According to r²SCAN, CsRbS in P63/mmc has a volume per atom of 35.5 Å^3/atom. At the optB88-vdW level, rhombohedral Mg2Cd3S3Se2 in R3m (ε_biax = +3% in the (0001) plane) shows a volume per atom of 26.9 Å^3/atom. According to vdW-DF2, orthorhombic RbInSe in Cmcm (uniaxial [010] strain of +2%) has a volume per atom of 39.8 Å^3/atom. According to MACE-MPA-0 (machine-learned potential), SrAs3 in C2/m has a volume per atom of 26.3 Å^3/atom. According to MACE-MPA-0 (machine-learned potential), orthorhombic Mg2Zn3O5 in Imm2 has a volume per atom of 12.3 Å^3/atom. At the sX-LDA level, Sn2ZrS3Se3 in P3m1 (at 2 GPa) shows a volume per atom of 22.4 Å^3/atom. At the PBEsol level, monoclinic Cd3Pt6CoNi2 in C2/m shows a volume per atom of 14.8 Å^3/atom. At the HSE12s level, orthorhombic CoO in Cmc21 (remark: doubtful: it relaxed to a cell whose proportions differ from the given one's by over 8%) shows a volume per atom of 12.0 Å^3/atom. Experiment gives CoO (Fm-3m) a volume of 9.65 Å³/atom (diffraction). According to PBEsol+D3(BJ), Ge2SSe3 in Cm (-2.4% biaxial strain in the (001) plane) has a volume per atom of 23.8 Å^3/atom. At the r2SCAN+SOC level, orthorhombic Ca4Au4As3P in Fmm2 shows a volume per atom of 22.2 Å^3/atom. According to r²SCAN, tetragonal ZrRuAuZn in I-4m2 has a volume per atom of 16.3 Å^3/atom. According to LDA, MoSiGe in P3212 (at 9 GPa) has a volume per atom of 13.2 Å^3/atom. According to LDA, Zn2Sn2AsBiSb2 in C2 has a volume per atom of 29.4 Å^3/atom. According to PET-MAD-S 1.6 (machine-learned potential), Ca4PoTe3 in Pm-3m has a volume per atom of 33.1 Å^3/atom. At the HSE06 level, monoclinic Fe2Ga2Ge in C2/m (remark: not the ground state) shows a volume per atom of 15.7 Å^3/atom. At the r2SCAN+SOC level, cubic Cs2InBiCl6 in Fm-3m shows a volume per atom of 35.2 Å^3/atom. According to GFN1-xTB (tight binding), trigonal Ga2PAs in P3m1 (ε_biax = -0.5% in the (0001) plane) has a volume per atom of 23.0 Å^3/atom. At the PBEsol level, orthorhombic TiSi3C4 in Amm2 shows a volume per atom of 11.0 Å^3/atom. At the BEEF-vdW level, WSi2C3 in Imm2 (+1.5% uniaxial strain along [001]) shows a volume per atom of 11.4 Å^3/atom. At the r²SCAN level, tetragonal NaMgAs in P4/nmm shows a volume per atom of 22.8 Å^3/atom. As measured, it has a volume of 23.18 Å³/atom (diffraction). At the PBEsol level, AgSnGaF6 in P3 (+3% biaxial strain in the (0001) plane) shows a volume per atom of 14.5 Å^3/atom. According to PBEsol, monoclinic Y5Ta2O12 in C2/m has a volume per atom of 13.2 Å^3/atom. At the r2SCAN+D3(BJ) level, SiSn in P-6m2 shows a volume per atom of 26.8 Å^3/atom. At the r²SCAN level, La2Co2NiPtAs4 in C222 (remark: doubtful) shows a volume per atom of 18.4 Å^3/atom.